First-principles data

| Crystal | Symmetry | Case | Theory | Remark | ω_max(Γ) [1/cm] | experiment |
|---|---|---|---|---|---|---|
| PbCdSSe | R3m | in the unit cell of MgPbSSe | SevenNet-0 (machine-learned potential) | without LO-TO splitting | 223 | - |
| L12 PtFe3 | - | +1% equibiaxial strain in (001) | r²SCAN | without LO-TO splitting | 290 | - |
| CdCl2-type CoCl2 | - | -1.6% uniaxial strain parallel to [11-20] | vdW-DF-C09 | without LO-TO splitting | 279 | - |
| CeSrO3 | P3m1 | - | SevenNet-0 (machine-learned potential) | without LO-TO splitting | 514 | - |
| Pb4HgSnTe6 | P-3m1 | - | GGA-PBE | without LO-TO splitting | 121 | - |
| Sc2GeSiO7 | Cm | - | GGA-PBEsol | without LO-TO splitting | 1072 | - |
| ordered Mg0.8Hg0.2Te | Imm2 | - | DFT-LDA | doubtful: the cell isn't fully relaxed; without LO-TO splitting | 275 | - |
| cubic ZrO2 | Fm-3m | at a pressure of 2 GPa | SevenNet-0 (machine-learned potential) | without LO-TO splitting | 558 | ZrO2 (monoclinic, P21/c) at ambient pressure: highest zone-centre phonon = 757 cm⁻¹ (highest Raman-active mode, Raman spectroscopy) |
| Sn3Se2Te | I4/mmm | - | PET-OMat-S (machine-learned potential) | without LO-TO splitting | 102 | - |
| alpha-AlLiO2 | - | +0.5% uniaxial strain parallel to [0001] | PET-OMat-S (machine-learned potential) | without LO-TO splitting | 698 | - |
| NbMoB4 | Pmmm | - | MACE-MPA-0 (machine-learned potential) | without LO-TO splitting | 758 | - |
| corundum-type In2O3 | - | - | GGA-PBE | without LO-TO splitting | 566 | highest zone-centre phonon = 590 cm⁻¹ (the highest Raman-active mode, of Eg symmetry, at room temperature, by Raman scattering, on a powder) |
| Ni3CoSi8 | Pmmm | (001) in-plane biaxial strain of +2%, no out-of-plane cell relaxation | GGA-PBE | without LO-TO splitting | 379 | - |
| ordered PtSb0.5As0.5 | P-6m2 | - | GGA-PBEsol | without LO-TO splitting | 192 | - |
| ordered Sn0.125Si0.875C | P3m1 | -1% uniaxial strain parallel to [0001] | GGA-PBEsol | without LO-TO splitting | 949 | - |
| WSe2 | - | freestanding sheet, in-plane ε_xx = ε_yy = +4% | Stillinger-Weber (force field) | without LO-TO splitting | 365 | - |